Calculated properties

With PET-OMat-S (machine-learned potential), we obtain for ordered Al₀.₇₅In₀.₂₅P (Amm2, no. 38) (+2.25% uniaxial strain along [100]) a volume of 22.4 Å³/atom.

With PBEsol, we obtain for Ag₆AsPO₈ (P23, no. 195) a volume of 13.7 Å³/atom.

In experiments on unstrained Y2O3 (Ia-3), the volume is 14.87 Å³/atom (diffraction). Calculations on yttria (Y₂O₃) (R3̄c, no. 167) (-2.4% biaxial strain in the (11-20) plane) with PET-OMat-S (machine-learned potential) yield a volume of 14.3 Å³/atom.

With LDA, we obtain for MoSSe (P-6m2) (-1.6% uniaxial strain along [1-100]) a volume of 18.1 Å³/atom.

With PBE, we obtain for ZnSiPSb (Pmm2, no. 25) a volume of 23.5 Å³/atom.

With AM05, we obtain for NiZnGa₂ (P3̄m1, no. 164) a volume of 15.4 Å³/atom.

Experiment gives Ca2NH (Fd-3m) a volume of 16.28 Å³/atom (293 K, diffraction). With SevenNet-0 (machine-learned potential), we obtain for Ca2NH (P-3m1) a volume of 16.6 Å³/atom.

With PBE, we obtain for NiTi₂S₄ (C2/m, no. 12) a volume of 16.1 Å³/atom.